Computed values

crystal	symmetry	case	method	result	expt.
marcasite-type CuSe$_{2}$	-	Cd$_{Cu}$, substituted fraction x = 1/8	PBEsol	ΔE$_{sub}$ -0.34 eV	-
layered Li2MnO3	C2/m	-	LDA	unit cell dimension a 4.830 Å; unit-cell edge length b 8.351 Å; lattice parameter c 4.904 Å	a = 4.937, b = 8.532, c = 5.03 Å (diffraction, on the paper's own axes)